| Crystal | Symmetry | expt. | Theory | Ionization potential [eV] |
|---|---|---|---|---|
| (110) ZB InP surface | - | ionisation energy = 5.69 eV ((110) face, photoelectric threshold) | r2SCAN+rVV10 | 5.41 |
| (001) CrMg$_{26}$O$_{27}$ surface | I4/mmm | - | r2SCAN | 1.72 |